Simulation summary

## beta-brass (CuZn) (Pm-3m, No. 221)
GGA-PBEsol results
mean atomic volume: 12.4 Å³ per atom
measured: volume 12.77 Å³/atom (diffraction)

## Hg3Be4S3Te4 (R3m)
PET-OMat-S (machine-learned potential) results
mean atomic volume: 24.0 Å³ per atom

## triclinic BaAg2SnSe3Te (P1, No. 1), under biaxial strain of -3% in the (001) plane
r²SCAN results
mean atomic volume: 29.0 Å³ per atom

## LaRuPbSi (P21/m), -1% uniaxial strain along [010]
r²SCAN results
mean atomic volume: 22.4 Å³ per atom

## chalcopyrite zinc tin arsenide, [110] axis strained uniaxially by +0.8%
r²SCAN results
mean atomic volume: 25.4 Å³ per atom
measured: unstrained ZnSnAs2 (I-42d): volume 25.04 Å³/atom (diffraction)

## triclinic Cu4Hg2SiGeS4Se4 (P1, No. 1)
GGA-PBEsol results
mean atomic volume: 20.7 Å³ per atom

## trigonal Au4Ga3Pb3 (P3m1, No. 156)
GGA-PBEsol results
mean atomic volume: 22.6 Å³ per atom

## rhombohedral carbonyl sulfide (R3m, No. 160), 6 GPa
HSE06+D3 results
mean atomic volume: 15.6 Å³ per atom

## monoclinic CH7N7O4 (Pc, No. 7)
rVV10 results
remark: doubtful: the cell isn't fully relaxed
mean atomic volume: 9.1 Å³ per atom
measured: volume 9.59 Å³/atom (293 K, diffraction)

## monoclinic Cd5Mg3S7Te (Cm, No. 8)
GGA-PBEsol results
mean atomic volume: 25.0 Å³ per atom

## orthorhombic K3AgH4 (Imm2, No. 44)
HSE06 results
mean atomic volume: 20.2 Å³ per atom

## hexagonal In2Te (P6_3/mmc, No. 194)
r²SCAN results
mean atomic volume: 32.0 Å³ per atom

## tetragonal SrFe2Se4 (I4/m, No. 87), under biaxial strain of +2.4% in the (001) plane
r²SCAN results
remark: doubtful
mean atomic volume: 25.7 Å³ per atom

## VPd (P4/mmm)
GGA-PBEsol results
mean atomic volume: 13.6 Å³ per atom

## delafossite PdCoO2, [0001] axis strained uniaxially by +2%
HSE06 results
mean atomic volume: 10.3 Å³ per atom

## LaAlO3 (P21/m)
GAM results
mean atomic volume: 14.5 Å³ per atom
measured: LaAlO3 (Pm-3m): volume 11.08 Å³/atom (diffraction)

## tetragonal WPd6Ga (P4/mmm, No. 123), under biaxial strain of +2% in the (100) plane
GGA-PBEsol results
mean atomic volume: 14.8 Å³ per atom

## monoclinic Sr2HfSnO6 (C2/m, No. 12), 10 GPa
vdW-DF2 results
mean atomic volume: 13.5 Å³ per atom

## monoclinic Ga3Al3Sb2PAs3 (Cm, No. 8), [100] axis strained uniaxially by -3%
GGA-PBEsol results
mean atomic volume: 23.8 Å³ per atom

## Ge9Si7 (P3m1)
GGA-PBEsol results
mean atomic volume: 21.4 Å³ per atom

## monoclinic La3YAu4Sn4 (C2/m, No. 12)
BEEF-vdW results
mean atomic volume: 26.7 Å³ per atom

## orthorhombic PtCu (Pmmn, No. 59)
PET-OMAD-S (machine-learned potential) results
mean atomic volume: 13.5 Å³ per atom

## tetragonal Zr4O4TeS3 (I4mm, No. 107)
rev-vdW-DF2 results
mean atomic volume: 16.6 Å³ per atom

## Sc3IrZn2 (I4/mmm), -1% biaxial strain in the (001) plane
r²SCAN results
mean atomic volume: 17.6 Å³ per atom